Computed values

C15 ScIr2 (space group Fd-3m), neutral antisite Ir on the Sc sublattice (Ir_Sc), calculated in a cell of 24 atoms by TPSS => density of states within about 0.4 eV of the Fermi energy 0.903 states/eV per atom
A15 V3Pd, substitutional Sn on the vanadium site (Sn_V), 1 out of 24 by HSE06 => density of states within about 0.4 eV of the Fermi energy 0.757 states/eV per atom
EuCd11 (space group I4_1/amd), neutral He interstitial defect (He_i), calculated in a cell of 24 atoms by MGGAC => density of states within about 0.4 eV of the Fermi energy 0.480 states/eV per atom, DOS spin polarization near EF 54.20 %, total spin moment ms of the cell 14.18 Bohr magnetons, max. atomic spin moment ms 6.610 Bohr magnetons
SnGe6Si (space group R3), neutral Ge-on-Sn antisite, 32-atom cell by r2SCAN => density of states within about 0.4 eV of the Fermi energy 0.126 states/eV per atom
Rh2NiAl (space group Fm-3m), Au substituting for Ni, 1 in 8 by r2SCAN => density of states within about 0.4 eV of the Fermi energy 0.602 states/eV per atom, DOS spin polarization near EF -56.45 %, total spin moment ms of the cell 15.15 Bohr magnetons, max. atomic spin moment ms 1.166 Bohr magnetons
SrCa3Zn2 (space group P4mm) by HSE03 => density of states within about 0.4 eV of the Fermi energy 0.742 states/eV per atom
L12 AuCu3 (space group Pm-3m), W substituting for Cu, 1 in 24 by LDA => density of states within about 0.4 eV of the Fermi energy 0.403 states/eV per atom
CoNi5 (space group P2/m) by r2SCAN => density of states within about 0.4 eV of the Fermi energy 1.085 states/eV per atom, DOS spin polarization near EF -75.09 %, max. atomic spin moment ms 1.953 Bohr magnetons
ordered Sn0.25Ge0.625Si0.125 (space group Pm), neutral Sn vacancy defect (v_Sn) (next to 2 Ge and 2 Si), calculated in a cell of 32 atoms by r2SCAN => density of states within about 0.4 eV of the Fermi energy 0.225 states/eV per atom
MgGa2 (space group I4/mmm) by HSE06 => density of states within about 0.4 eV of the Fermi energy 0.352 states/eV per atom
RhPt3 (space group Fmmm) by r2SCAN => density of states within about 0.4 eV of the Fermi energy 1.532 states/eV per atom, Hill shear modulus 82.47 GPa, VRH Young's modulus 224.9 GPa, Poisson's ratio from the Hill-averaged bulk and shear moduli 0.364, polycrystalline longitudinal elastic wave velocity vl 4.479 km/s, transverse elastic wave velocity in the polycrystal 2.074 km/s [experiment: RhPt3 (alloy, Fm-3m): Young's modulus = 201.3 GPa (compiled from Darling)]
MoSn5 (space group I4/mcm) by PBEsol => density of states within about 0.4 eV of the Fermi energy 0.277 states/eV per atom
Ti5O (space group C2/c) by SG4 => density of states within about 0.4 eV of the Fermi energy 0.883 states/eV per atom
Mg3ZrPt2 (space group Pmc21) by rev-vdW-DF2 => density of states within about 0.4 eV of the Fermi energy 0.502 states/eV per atom
Ti2Se3 (space group P-31c) by OFR2 => density of states within about 0.4 eV of the Fermi energy 0.691 states/eV per atom
C11b Cr2Al (space group I4/mmm), Be substituting for Al, 20% Be by HSE06 => density of states within about 0.4 eV of the Fermi energy 0.482 states/eV per atom